DFT results

Task: estimate the rev-vdW-DF2 result for a sheet of Sn3Ge5S3Se5 in Pm (2 layers).
Answer: calculated band gap 0.7 eV

Q: What does DFT-PBE give for the (1 0 0) orthorhombic HfW surface in Cmmm, No. 65 (8.3 Å film)?
A: The mean distance to the nearest neighbour is 2.743 Å, the distance between the film's outermost nuclei is 6.680 Å and the shortest distance between two atoms is 2.665 Å.

Task: estimate the PET-OMat-S+D3(BJ) (machine-learned potential) result for monoclinic In4GaP4As in Cm, No. 8.
Answer: shear modulus (Hill average) 32.29 GPa, Young's modulus (Hill average) 83.00 GPa, Poisson's ratio (Hill average) 0.285, Vickers hardness (empirical estimate) 4.876 GPa, longitudinal speed of sound in a polycrystal 4.708 km/s and transverse speed of sound in a polycrystal 2.581 km/s

Q: What does DFT-PBE give for the (0 1 0) orthorhombic YPb2TaO6 surface in Amm2, No. 38 (9.3 Å film)?
A: The surface energy is 0.7 J/m2.

Task: estimate the DFT (r2SCAN) result for selenium incorporated on the chlorine sublattice in rock-salt NaCl in Fm-3m, No. 225 (1 in 16).
Answer: substitution energy 3.8 eV

Q: What does DFT-PBE give for a neutral C vacancy (site 2 of 3) in Hf4WC5 in R-3m (30-atom cell, from the pure elements) (remark: doubtful: it includes the strain energy of another functional's geometry)?
A: The formation energy is 1.4 eV.

Q: What does PBE+rVV10L give for TiMoSe2Te2 in P3m1?
A: The density of states within about 0.4 eV of the Fermi level is 0.425 states/eV per atom.

Task: estimate the DFT-PBEsol result for a neutral nitrogen vacancy defect in anti-NiAs-type NbN (36-atom cell).
Answer: density of states within about 0.4 eV of the Fermi level 0.294 states/eV per atom

Task: estimate the DFT-PBEsol result for a (001)-cut slab of W2Mo (about 14 Å thick).
Answer: density of states within about 0.2 eV of the Fermi level 0.780 states/eV per atom

Q: What does r2SCAN+rVV10 give for the (010) surface of W6C5 in C2/m (9.1 Å film)?
A: The work function is 4.8 eV.

Task: estimate the r2SCAN+SOC result for the (1 1 1) cubic AuSn2 surface in Fm-3m, No. 225 (11.6 Å film).
Answer: work function 4.2 eV

Q: What does DFT (LDA) give for Cs2Pb2BrCl5 in I4/mmm (remark: doubtful: it includes the strain energy of another functional's geometry)?
A: The energy of mixing from CsPbBr3 and CsPbCl3 in the Pm-3m structure is 1.385 meV/atom.

Task: estimate the DFT-PBE result for an isolated sheet of monoclinic HfZrSe2Te2 in Pm, No. 6 (2 layers) (remark: doubtful).
Answer: work function 4.9 eV

Q: What does DFT-PBEsol give for the (010) surface of Cs2HfS3 in P21/m (7.7 Å film)?
A: The mean distance to the nearest neighbour is 2.692 Å, the distance between the film's outermost nuclei is 7.135 Å and the shortest distance between two atoms is 2.341 Å.

Task: estimate the DFT (r2SCAN) result for the (11-20) surface of MgGeN2 in P3m1 (9.6 Å film).
Answer: calculated band gap 1.2 eV
In the lab, MgGeN2 (Pna21) shows a band gap of 4.28 eV (film, optical transmittance).

Q: What does DFT-PBE give for chlorine incorporated on the selenium sublattice in 2H-WSe2 in P63/mmc, No. 194 (1 in 16) (remark: doubtful: the cell may not be fully relaxed)?
A: The net spin moment of the cell is 0.005 μB and the largest spin moment on one atom is 0.001 μB.